DFT results

crystal, symmetry, case, experiment, functional, volume [Å³/atom]
wurtzite InN, P63mc, -, volume = 15.39 Å³/atom (diffraction), PBEsol, 15.5
phenacite-type Ge₃N₄, -, -2.4% isotropic strain within the (0001) plane, -, PET-OMAD-S (machine-learned potential), 11.9
BaSrCuO₃, "Imm2, no. 44", -1.5% isotropic strain within the (001) plane, -, PBEsol, 15.4
Pt₂NiCu₃, "P3̄m1, no. 164", +2% isotropic strain within the (0001) plane, -, EAM (force field), 12.8
InAuO, "Cmme, no. 67", under an applied pressure of 3 GPa, -, PBE, 20.0
HfVO₄, "P4̄m2, no. 115", -, -, PBE, 10.4
TaSi₄C₅, "P3m1, no. 156", -, -, PBEsol, 11.1
Fe₂Ni, "I4/mmm, no. 139", +0.8% isotropic strain within the (001) plane, -, MACE-MPA-0 (machine-learned potential), 11.7
Cd4S2TeSe, Pm, Pm order with 46% unlike pairs, -, PBEsol, 27.8
ThNi₂Ge₂, "I4/mmm, no. 139", -0.75% isotropic strain within the (001) plane, -, SevenNet-l3i5 (machine-learned potential), 16.9
LiIn, Pm-3m, -, LiIn (Fd-3m): volume = 19.53 Å³/atom (diffraction), LDA, 17.8
ZnSiO₃, "R32, no. 155", -, ZnSiO3 (C2/c): volume = 11.05 Å³/atom (diffraction), SevenNet-0 (machine-learned potential), 9.2
Pt, "Fm3̄m, no. 225", +1.2% isotropic strain within the (111) plane, unstrained Pt (Fm-3m): volume = 15.09 Å³/atom (diffraction), GFN1-xTB (tight binding), 17.2
defect chalcopyrite CdGa₂Se₄, -, -1% isotropic strain within the (110) plane, unstrained CdGa2Se4 (I-4): volume = 25.28 Å³/atom (diffraction), PBEsol, 24.9
CrMoO₆, "P4mm, no. 99", -, -, PBE+U, 14.9
SnCoPF, P4/mmm, -, -, LDA+U, 16.3
ScRuZn₂, "Fm3̄m, no. 225", -, -, PBE, 15.5
cubic Rb₂SiF₆, "Fm3̄m, no. 225", -0.5% uniaxial strain parallel to [001], -, PBE, 17.9
Zr₂GaBiTe₂, "P4̄m2, no. 115", -, -, MACE-MPA-0 (machine-learned potential), 24.0
InCuO, "Aem2, no. 39", -1% uniaxial strain parallel to [100], -, PBE, 17.8
MgRuP₂, "R3m, no. 160", under an applied pressure of 2 GPa, -, PBE, 20.3
In2AlAs3, P3m1, -3% uniaxial strain along [1-100], -, PBEsol, 25.9
ordered CdSe₀.₂Te₀.₈, "R3m, no. 160", -, -, PET-OMat-S (machine-learned potential), 35.0
ordered Ta₀.₅Nb₀.₅N, "P6̄, no. 174", -1.5% isotropic strain within the (0001) plane, -, PET-MAD-S 1.6 (machine-learned potential), 11.2
Mg₃FeRh₈O₁₆, "Cm, no. 8", -, -, PBE+U, 11.5
TiIrCoNi, "Pmmm, no. 47", -, -, TPSS, 12.5
InGa₃AlN₅, "Cm, no. 8", +2% uniaxial strain parallel to [100], -, PBE, 12.4
covellite CuS, P63/mmc, -, "volume = 16.82 Å³/atom (55 K, diffraction)", PET-OMat-S (machine-learned potential), 17.1
Bi₂RuFeO₆, "R3, no. 146", -, -, PBE, 12.8
Lu2Cr12As7, Pm, -, -, PBE, 15.0
BaI2, R-3m, -, BaI2 (Pnma): volume = 42.18 Å³/atom (diffraction), rVV10, 49.8
NiSi₂, "I4/mcm, no. 140", +2.4% isotropic strain within the (001) plane, unstrained NiSi2 (Fm-3m): volume = 13.17 Å³/atom (diffraction), PBEsol, 12.7